{"formula": "Cu4Zn3Ga", "sg": "P4/mmm", "xc": "DFT-r2SCAN", "computed energy gap [eV]": 0.00}
{"formula": "monoclinic S3 Si1 Sn1", "sg": "P2₁/c", "xc": "DFT-HSE06", "computed energy gap [eV]": 2.49}
{"formula": "triclinic Cu7 K1 S4", "sg": "P1", "xc": "DFT-r2SCAN", "computed energy gap [eV]": 0.70}
{"formula": "CuNiPdSe4", "sg": "Imma", "xc": "DFT-HSE06", "computed energy gap [eV]": 0.00}
{"formula": "TaFeOsGa", "sg": "F-43m", "xc": "DFT-HSE06", "computed energy gap [eV]": 1.13}
{"formula": "MgZnGeO4", "sg": "Imma", "xc": "DFT-HSE06", "computed energy gap [eV]": 4.03}
{"formula": "rhombohedral Ce1 P2 Y1", "sg": "R3̄m", "xc": "DFT-HSE06", "computed energy gap [eV]": 0.00}
{"formula": "tetragonal Al1 Cu2 Ga1 S4", "sg": "I4̄2m", "xc": "DFT-HSE06", "computed energy gap [eV]": 2.17}
{"formula": "CdHClF2", "sg": "P21/m", "xc": "DFT-HSE06", "computed energy gap [eV]": 4.07}
{"formula": "monoclinic Au6 Cu2 Ge1", "sg": "C2/m", "xc": "DFT-HSE06", "computed energy gap [eV]": 0.00}
{"formula": "WMo3", "sg": "Cmmm", "xc": "DFT-r2SCAN", "computed energy gap [eV]": 0.00}
{"formula": "AgMnO2", "sg": "C2/m", "xc": "r2SCAN+U", "computed energy gap [eV]": 1.14, "measured": "band gap = 1.43 eV (powder, indirect optical transition)"}
{"formula": "monoclinic F2 Fr1 Tl1", "sg": "C2/m", "xc": "DFT-HSE06", "computed energy gap [eV]": 4.67}
{"formula": "orthorhombic Ba1 O6 Sb2", "sg": "Fddd", "xc": "DFT-HSE06", "computed energy gap [eV]": 4.20}
{"formula": "Cu6Zn3As4S12", "sg": "R3", "xc": "DFT-HSE06", "computed energy gap [eV]": 1.64}
{"formula": "monoclinic Ge1 Na1 Np1 O5", "sg": "C2/c", "xc": "DFT-HSE06", "computed energy gap [eV]": 3.33}